| Compound | Symmetry | Functional | V/N [Å³ per atom] | measured |
|---|---|---|---|---|
| Mg₂Rh₅SiP₂ | P4/mbm, tetragonal | DFT (r2SCAN) | 14.1 | - |
| CaZn₂ | Fd3̄m, cubic | DFT (r2SCAN) | 19.6 | - |
| La₂Ir₄Sn₃Sb | P4̄m2, tetragonal | DFT (r2SCAN) | 21.9 | - |
| Rh₄Si₃As | Pm, monoclinic | DFT (r2SCAN) | 14.3 | - |
| La3ReO8 | Cmcm | DFT (r2SCAN) | 14.1 | La3ReO8 (P21/m): volume = 13.90 Å³/atom (diffraction) |
| Ta₃Cr₈In | P3m1, trigonal | DFT (r2SCAN) | 13.8 | - |
| Cr₂IrC | P6₃/mmc, hexagonal | DFT (r2SCAN) | 11.1 | - |
| BaSn₂VCl₈ | P1̄, triclinic | r2SCAN+U+rVV10 | 26.3 | - |
| C₄H₁₂N₁₈O₄Zn | P2₁/c, monoclinic | r2SCAN+rVV10 | 9.0 | volume = 9.57 Å³/atom (293 K, diffraction) |
| K₂SeBr₂Cl₄ | I4/mmm, tetragonal | r2SCAN+rVV10 | 27.6 | - |
| CsNdF4 | P4/mmm | DFT (r2SCAN) | 18.9 | - |
| NiPdTe3 | Cmc21 | DFT (r2SCAN) | 22.6 | - |
| Ag₂CuSiTe₄ | I4̄, tetragonal | r2SCAN+rVV10 | 28.2 | - |
| Sc₂Zn₁₆Ge | R3m, rhombohedral | DFT (r2SCAN) | 15.1 | - |
| RbNaZrCl6 | P-31c | r2SCAN+rVV10 | 31.1 | - |
| Rb₃Sc₃HfSe₈ | R3̄m, rhombohedral | r2SCAN+rVV10 | 28.3 | - |
| NiICl₄ | C2/c, monoclinic | r2SCAN+U+rVV10 | 26.3 | - |
| Ca4RhBi | C2/c | DFT (r2SCAN) | 31.1 | - |
| Am₂Ti₂O₅S₂ | I4/mmm, tetragonal | DFT (r2SCAN) | 15.3 | - |
| HgAsO₃ | P3̄1m, trigonal | DFT (r2SCAN) | 15.7 | - |
| Fr2TlBiCl6 | P21/c | r2SCAN+rVV10 | 36.1 | - |
| TaNbAu | P21/m | DFT (r2SCAN) | 17.6 | - |
| Na2TlTiBr6 | P1 | r2SCAN+U+rVV10 | 30.3 | - |
| Y₄SnTe₃ | Cmmm, orthorhombic | r2SCAN+rVV10 | 29.4 | - |